First-principles data

- triclinic Al2Cl2SSe (P-1, No. 2): PET-OMAD-S+D3(BJ) (machine-learned potential) (remark: doubtful: it relaxed to a cell whose proportions differ from the given one's by over 8%) volume per atom 23.0 Å³ per atom
- orthorhombic BaSb2SrZn (Cmc21, No. 36): PBEsol volume per atom 32.6 Å³ per atom
- cubic GeMg2O4 (Fd-3m, No. 227), +2.4% uniaxial strain parallel to [001]: rigid-ion Morse (force field) volume per atom 10.5 Å³ per atom; vs observed: unstrained GeMg2O4 (Fd-3m): volume = 10.01 Å³/atom (diffraction)
- monoclinic Au2CsRbSe4Te2 (C2, No. 5), -0.5% uniaxial strain parallel to [100]: PBEsol volume per atom 31.0 Å³ per atom
- orthorhombic B5N4P (Imm2, No. 44): GFN1-xTB (tight binding) volume per atom 7.0 Å³ per atom
- Rb3K3OTe2 (Fmm2): PBEsol volume per atom 34.7 Å³ per atom
- cubic Cu3GeN (Pm-3m, No. 221): TM volume per atom 12.2 Å³ per atom
- orthorhombic Al2GaIn3Sb6 (Pmm2, No. 25): SevenNet-0 (machine-learned potential) volume per atom 33.3 Å³ per atom